We ran r2SCANh on Ba3Gd2P4S16 in #60 (on the r2SCAN structure) and found that its theoretical direct band gap is 3.40 eV.
We ran r2SCAN0 on alpha-GeTe and found that its formation enthalpy is 0.00 eV/atom. Measurements on it find a formation enthalpy of -7.8 kcal/mol (298 K).
When Mo2BC in Cmcm is calculated with PBE+D3, the stiffness matrix element C33 is 593 GPa, the stiffness matrix element C44 is 183 GPa and the stiffness matrix element C66 is 188 GPa.
When Na3VB6O13 in P212121 is calculated with r2SCAN, the cohesive energy per atom is 6.08 eV/atom.
When CsCuZrS3 in #63 (on the r2SCAN structure) is calculated with CAM-B3LYP, the theoretical band gap is 4.19 eV. Experiment gives CsCuZrS3 (Cmcm) a band gap of 1.42 eV (diffuse reflectance).
We ran PBE0 on EuTiO3 in Pm-3m and found that its stiffness matrix element C33 is 361 GPa, its stiffness matrix element C44 is 121 GPa and its stiffness matrix element C66 is 121 GPa. When it is measured, the C44 is 116.3 GPa (cubic perovskite, single crystal, 288 K, resonant ultrasound spectroscopy).
When Rb3Sb2Br9 in #164 (on the r2SCAN+rVV10 structure) is calculated with r2SCANh, the theoretical band gap is 2.42 eV. Experiment gives it an optical gap of 2.48 eV.
We ran BEEF-vdW on Ca5(BO3)3F in Cm and found that its formation enthalpy is -3.06 eV/atom.
We ran r2SCAN on CsPbI2Br in #62 and found that its formation enthalpy is -1.30 eV/atom.
When Eu2ZnGe2OS6 in P-421m is calculated with r2SCANh, the theoretical direct band gap is 1.22 eV. In the lab, it shows a band gap of 2.35 eV (powder, diffuse reflectance).
When Sm2Mn3Sb4S12 in #12 is calculated with r2SCAN+D3 (remark: D3 may have made this false), the formation enthalpy is -1.07 eV/atom.
We ran r2SCAN+D3 on kyawthuite (BiSbO4) in C2/c (remark: without LO-TO splitting) and found that its maximum zone-center phonon frequency (no LO-TO splitting) is 779 1/cm. In the lab, it shows a highest zone-centre phonon of 783 cm⁻¹ (powder, Raman).
We ran optB86b-vdW on HgF in I4/mmm and found that its atomic volume is 18.8 Å³ per atom. Experimentally, it has a volume of 18.25 Å³/atom (diffraction).
We ran revTPSS on KCu4AsS4 in #4 and found that its atomic volume is 19.0 Å³ per atom. In the lab, it shows a volume of 19.65 Å³/atom (293 K, diffraction).
When MgTe2O5 in Pbcn is calculated with HSE06, the theoretical band gap is 3.40 eV.
We ran revPBE on PbCl2-type ThS2 in #62 and found that its formation enthalpy is -1.92 eV/atom. Measurements on it find a formation enthalpy of -627.6 kJ/mol (orthorhombic, 298 K).
We ran LAK on CrCl3 in C2/m and found that its Cr spin magnetic moment ms is 2.74 μB. Experiment gives CrCl3 (hexagonal) an ordered moment of 2.7 μB (for Cr, neutron diffraction).
We ran PBE0 on antimonselite (Sb2Se3) and found that its formation enthalpy is -0.27 eV/atom. Measurements on it find a formation enthalpy of -128 kJ/mol (at 298.15 K, by direct synthesis calorimetry).
We ran HSEsol on Cu3Mg(OH)6Cl2 in #164 and found that its magnetic moment per atom is 0.17 μ_B/atom.
When Ba2GdInSe5 in Cmc21 (on the r2SCAN+rVV10 structure) is calculated with CAM-B3LYP, the theoretical band gap is 4.56 eV. Measurements on it find a band gap of 2.24 eV (diffuse reflectance).
When Ba4Cu3Ge20 in #223 is calculated with r2SCANh (remark: perhaps far from converged in the k-mesh), the θ_Debye is 273 K. When it is measured, the Debye temperature is 258 K (clathrate, single crystal, single-crystal X-ray diffraction).
When rock-salt EuS is calculated with PBE+D3, the atomic volume is 23.9 Å³ per atom. As measured, it has a volume of 26.58 Å³/atom (diffraction).
We ran HSEsol, Reuss's bound, as under hydrostatic pressure on hcp Zn in #194 and found that its compression modulus is 66 GPa. Experiment gives it a bulk modulus of 59.8 GPa (hcp, isothermal).
When YbAgGe in #189 is calculated with B3LYP, the formation enthalpy is -0.38 eV/atom.
We ran r2SCANh on C40 NbSi2 in #180 and found that its formation enthalpy is -0.58 eV/atom. In the lab, it shows a formation enthalpy of -32.1 kcal/mol (298 K).
When Ga4SnSe7 in #7 is calculated with B3LYP, the theoretical direct band gap is 2.69 eV. In experiments on it, the band gap is 2.55 eV.
We ran HSEsol on Cs3Nb2AsSe11 in #9 and found that its a is 15.150 Å, its b-axis lattice constant is 13.926 Å, its length of lattice vector c is 10.150 Å and its β is 97.44 degrees.
When BaMn2Sb2 in #139 is calculated with SCAN, the formation enthalpy is -0.66 eV/atom.
When K3GdF6 in #14 is calculated with PBE+D3 (remark: without LO-TO splitting), the maximum zone-center phonon frequency (no LO-TO splitting) is 446 1/cm.
When rutile SnO2 in P42/mnm is calculated with r2SCAN, the isotropic shear modulus is 98.4 GPa, the tensile modulus (isotropic) is 255 GPa, the isotropic Poisson's ratio is 0.295, the stiffness matrix element C11 is 254 GPa, the stiffness matrix element C12 is 174 GPa and the stiffness matrix element C13 is 152 GPa. As measured, it has a shear modulus of 101.67 GPa (rutile, 298 K, Hill average from single-crystal constants, ultrasonic pulse), a Young's modulus of 263 GPa (298 K), a Poisson's ratio of 0.291 (polycrystal, 293 K), a C11 of 261.7 GPa (single crystal), a C12 of 177.2 GPa (single crystal) and a C13 of 156 GPa (single crystal, ultrasonic pulse superposition).
When CuFeSe2 in P-42m is calculated with HSE06+D3 (remark: D3 may have made this false), the theoretical band gap is 1.51 eV.
When EuB6 in #221 is calculated with LDA, the stiffness matrix element C33 is 475 GPa, the stiffness matrix element C44 is 65.5 GPa and the stiffness matrix element C66 is 65.5 GPa. Measurements on EuB6 (Pm-3m) find a C44 of 60 GPa (single crystal, 200 K, ultrasonic).